First-principles data

GeSi3 (R3m), under +1% of biaxial strain in the (0001) plane ({111} on the underlying cubic axes)
functional: PBE0
remark: doubtful: the step to a band edge, which was taken from another method's bands, may not hold here
calculated largest energy gap near the Fermi level: 1.917 eV
calculated E_LUMO − E_HOMO: 1.917 eV

rock-salt RbBr (Fm-3m)
functional: DFT (r2SCAN)
calculated largest energy gap near the Fermi level: 4.885 eV
calculated E_LUMO − E_HOMO: 4.885 eV
experimental value: band gap = 7.2 eV (NaCl structure)

orthorhombic Ge3Si5 (Cmm2, no. 35), neutral antisite Si on the Ge sublattice (next to 1 Ge and 3 Si), supercell of 32 atoms
functional: PBE0@PBE
calculated largest energy gap near the Fermi level: 1.533 eV
calculated E_LUMO − E_HOMO: 1.533 eV

rhombohedral AlF3, Co substituting for Al, 1 out of 8
functional: LDA+U
calculated largest energy gap near the Fermi level: 3.275 eV
calculated E_LUMO − E_HOMO: 0.000 eV
experimental value: undoped AlF3 (R-3c): band gap = 11.0 eV (approximate value)

rhombohedral La2TiBiO6 (R3, no. 146), Sn substituting for Ti, 1 out of 4
functional: HSEsol
calculated largest energy gap near the Fermi level: 1.684 eV
calculated E_LUMO − E_HOMO: 1.438 eV
total spin magnetic moment of the cell: 4 Bohr magnetons
maximum spin magnetic moment on a single atom: 0.116 Bohr magnetons

SnSi3O8 (Immm), Bi substituting for Sn, 1 in 4
functional: hybrid DFT (HSE06)
calculated largest energy gap near the Fermi level: 1.926 eV
calculated E_LUMO − E_HOMO: 0.946 eV
total spin magnetic moment of the cell: 1 Bohr magnetons
maximum spin magnetic moment on a single atom: 0.163 Bohr magnetons

hexagonal WMoSe4 (P-6m2, no. 187), (0001) biaxial strain, ε∥ = -1.2%
functional: GFN1-xTB (tight binding)
calculated largest energy gap near the Fermi level: 1.123 eV
calculated E_LUMO − E_HOMO: 1.123 eV
experimental value: Mo0.5W0.5Se2 (monolayer, P63/mmc): optical gap = 1.57 eV (monolayer, 300 K, photoluminescence)

zincblende AlP (F-43m, no. 216), neutral missing Al atom, supercell of 54 atoms
functional: PBE0
remark: doubtful
calculated largest energy gap near the Fermi level: 1.779 eV
experimental value: undoped AlP (F-43m): band gap = 2.45 eV (300 K, indirect absorption edge)

trigonal In2GaP3 (P3m1, no. 156), neutral antisite In on the Ga sublattice (site 2 of 2), supercell of 36 atoms
functional: optB88-vdW
calculated largest energy gap near the Fermi level: 0.527 eV
calculated E_LUMO − E_HOMO: 0.527 eV

trigonal MgZnO2 (P3m1, no. 156), Ga substituting for Zn, 1 out of 9
functional: DFT (PBEsol)
calculated largest energy gap near the Fermi level: 1.621 eV
calculated E_LUMO − E_HOMO: 0.000 eV
experimental value: Mg0.5Zn0.5O (alloy): band gap = 4.5 eV (film)

monoclinic BaS2 (C2/c, no. 15), neutral O at an interstitial site, supercell of 24 atoms
functional: HSE03
calculated largest energy gap near the Fermi level: 2.318 eV
calculated E_LUMO − E_HOMO: 2.318 eV
experimental value: BaS2 (C2/c): band gap = 2.72 eV (nanostructure, diffuse reflectance)

theta-Al2O3 (C2/m, no. 12), N substituting for O (site 2 of 3), 1 out of 18
functional: PBE0@PBE
remark: doubtful
calculated largest energy gap near the Fermi level: 4.301 eV
experimental value: undoped Al2O3 (θ, C2/m): band gap = 7.4 eV

monoclinic GaAl3N4 (Cm, no. 8)
functional: HSEsol
calculated largest energy gap near the Fermi level: 4.874 eV
calculated E_LUMO − E_HOMO: 4.874 eV
experimental value: GaAl3N4 (alloy, P63mc): band gap = 5.2 eV (film, doped, 295 K, photoluminescence)

monoclinic InGaAl2N4 (Cm, no. 8)
functional: hybrid DFT (HSE06)
calculated largest energy gap near the Fermi level: 2.983 eV
calculated E_LUMO − E_HOMO: 2.983 eV

trigonal Mo2S3Se (P3m1, no. 156), As substituting for S (site 1 of 3), 1 out of 12
functional: DFT (PBEsol)
calculated largest energy gap near the Fermi level: 0.482 eV
calculated E_LUMO − E_HOMO: 0.000 eV
experimental value: Mo2S3Se (alloy, P63/mmc): optical gap = 1.79 eV (1 layer, photoluminescence)

rhombohedral GaAl3O6 (R3, no. 146), Ge substituting for Ga, 1 out of 4
functional: DFT (PBEsol)
calculated largest energy gap near the Fermi level: 3.232 eV
calculated E_LUMO − E_HOMO: 0.048 eV
experimental value: GaAl3O6 (alloy, R-3c): band gap = 7.88 eV (film, XPS energy-loss onset)